First-principles data

1. Ni2AgSn6 (space group C2/m), +1.5% biaxial strain in the (001) plane, other dimensions held: r²SCAN density of states within about 0.2 eV of the Fermi energy 0.449 states/eV per atom, ΔE vs. the undeformed cell 3.420 meV/atom, average in-plane stress (tensile positive) 1.685 GPa
2. molybdenum diselenide (MoSe$_2$) (space group P4$_2$/mnm): SCAN density of states within about 0.2 eV of the Fermi energy 0.640 states/eV per atom
3. ZrSnS$_2$Se$_2$, nanosheet, +0.5% equibiaxial in-plane strain: WC density of states within about 0.2 eV of the Fermi energy 0.141 states/eV per atom
4. Sc$_2$InO (space group R-3m), under an applied pressure of 1.5 GPa: LDA density of states within about 0.2 eV of the Fermi energy 0.311 states/eV per atom, Fermi velocity averaged over the Fermi surface 4.884 10⁵ m/s
5. MoRh (space group P4/mmm), -2.4% (001) biaxial strain, out-of-plane dimension fixed: PBEsol+SOC density of states within about 0.2 eV of the Fermi energy 0.530 states/eV per atom, Fermi velocity averaged over the Fermi surface 7.308 10⁵ m/s
6. La$_3$AsS (space group P2$_1$/m): LDA density of states within about 0.2 eV of the Fermi energy 0.953 states/eV per atom
7. C2Si3 (space group Imma), at 3 GPa: HSE density of states within about 0.2 eV of the Fermi energy 0.106 states/eV per atom
8. Sr2RuS4 (space group I4/mmm), at 1 GPa: revTPSS density of states within about 0.2 eV of the Fermi energy 0.667 states/eV per atom
9. SrTiSb (space group I4/mmm): LDA density of states within about 0.2 eV of the Fermi energy 1.136 states/eV per atom
10. Hf2CTe (space group P63/mmc): OFR2 density of states within about 0.2 eV of the Fermi energy 0.205 states/eV per atom
11. Zr$_2$TiCN$_2$ (space group P3m1), +3.6% shear deformation between [0001] and [1-100]: MGGAC density of states within about 0.2 eV of the Fermi energy 0.309 states/eV per atom
12. Ta$_2$MoPt (space group P4/mmm): GGA-PBEsol density of states within about 0.2 eV of the Fermi energy 0.829 states/eV per atom, Fermi velocity averaged over the Fermi surface 4.152 10⁵ m/s
13. Ir$_3$Ni (space group P4/mmm): AM05 density of states within about 0.2 eV of the Fermi energy 1.160 states/eV per atom, Fermi velocity averaged over the Fermi surface 3.967 10⁵ m/s
14. MnFePd2Ni4 (space group P4/mmm), +1% biaxial strain in the (001) plane: optB88-vdW density of states within about 0.2 eV of the Fermi energy 0.737 states/eV per atom, electron spin polarization in an energy window around E$_F$ -40.09 %, largest on-site spin moment 3.470 μB
15. SnTe2 (space group P63mc), -1% biaxial strain in the (0001) plane: LDA (remark: doubtful: it relaxed to a cell whose proportions differ from the given one's by over 8%) density of states within about 0.2 eV of the Fermi energy 0.520 states/eV per atom, ΔE vs. the undeformed cell 1.326 meV/atom, average in-plane stress (tensile positive) -0.659 GPa
16. Ti$_4$RuRh (space group P4/mmm): AM05 density of states within about 0.2 eV of the Fermi energy 0.760 states/eV per atom
17. AgCu$_3$Zn$_4$ (space group P4/mmm): r²SCAN density of states within about 0.2 eV of the Fermi energy 0.233 states/eV per atom
18. FeCoB$_2$ (space group Amm2), (100) biaxial strain, ε = +3%: r²SCAN density of states within about 0.2 eV of the Fermi energy 0.541 states/eV per atom, Fermi velocity averaged over the Fermi surface 2.391 10⁵ m/s, electron spin polarization in an energy window around E$_F$ -27.70 %, largest on-site spin moment 1.646 μB
19. dichromium boride (Cr$_2$B) (space group I4/mcm), under an applied pressure of 3 GPa: GGA-PBEsol density of states within about 0.2 eV of the Fermi energy 0.852 states/eV per atom
20. Zr$_2$IrCo$_3$ (space group R-3m): AM05 density of states within about 0.2 eV of the Fermi energy 1.205 states/eV per atom
21. VP4 (space group C2/c), +0.5% biaxial strain in the (100) plane: r²SCAN density of states within about 0.2 eV of the Fermi energy 0.462 states/eV per atom, ΔE vs. the undeformed cell 0.579 meV/atom, average in-plane stress (tensile positive) 1.187 GPa
22. LaLuCu$_2$O$_5$ (space group Cm), under uniaxial strain of +2.4% in the [010] direction: GGA-PBEsol density of states within about 0.2 eV of the Fermi energy 0.289 states/eV per atom, ΔE vs. the undeformed cell 3.561 meV/atom, uniaxial stress (+ tensile, − compressive) 3.773 GPa
23. BaIn$_4$GeSi$_2$ (space group P4/mmm): HSE density of states within about 0.2 eV of the Fermi energy 0.324 states/eV per atom
24. SRO (SrRuO$_3$) (space group I4/mcm), under an applied pressure of 3 GPa: LDA density of states within about 0.2 eV of the Fermi energy 0.737 states/eV per atom, electron spin polarization in an energy window around E$_F$ -10.62 %, largest on-site spin moment 0.826 μB; vs experiment: SrRuO3 (Pnma): ordered moment = 1.4 μB (for Ru, at a low temperature, by neutron diffraction, on a powder)
25. Nb$_3$MoRu$_2$ (space group P4/mmm), under uniaxial strain of +1.5% in the [001] direction: rVV10 (remark: doubtful: the k-mesh, or the interpolation on it, may be too coarse) density of states within about 0.2 eV of the Fermi energy 0.867 states/eV per atom
26. MoCo5Si4 (space group P4/mmm), on the lattice of MoRu5Si4: MS-B86bl density of states within about 0.2 eV of the Fermi energy 0.367 states/eV per atom, electron spin polarization in an energy window around E$_F$ 21.26 %, largest on-site spin moment 1.017 μB
27. Co2Pt2PdNi (space group P4mm), +1.5% biaxial strain in the (001) plane: AM05 density of states within about 0.2 eV of the Fermi energy 1.138 states/eV per atom, electron spin polarization in an energy window around E$_F$ -65.82 %, largest on-site spin moment 2.023 μB
28. SrPdCu4 (space group P-6m2), -1.5% biaxial strain in the (0001) plane: r²SCAN (remark: doubtful: the k-mesh, or the interpolation on it, may be too coarse) density of states within about 0.2 eV of the Fermi energy 0.272 states/eV per atom
29. LiMoPO (space group Pmma), (100) biaxial strain, ε = +1.2%: revTPSS density of states within about 0.2 eV of the Fermi energy 0.627 states/eV per atom
30. Cu$_3$Al (space group P6$_3$/mmc): MS-PBEl density of states within about 0.2 eV of the Fermi energy 0.312 states/eV per atom
31. SrAuAs (space group P-6m2), -1.2% biaxial strain in the (0001) plane: r2SCAN+SOC density of states within about 0.2 eV of the Fermi energy 0.227 states/eV per atom, Fermi velocity averaged over the Fermi surface 3.763 10⁵ m/s
32. WRh$_2$Al (space group P4/mmm): GGA-PBEsol density of states within about 0.2 eV of the Fermi energy 0.315 states/eV per atom, Fermi velocity averaged over the Fermi surface 5.932 10⁵ m/s, Hill-averaged shear modulus G$_H$ 145.9 GPa, VRH Young's modulus 368.5 GPa, elastic tensor component C$_{11}$ 498.9 GPa, elastic tensor component C$_{12}$ 109.4 GPa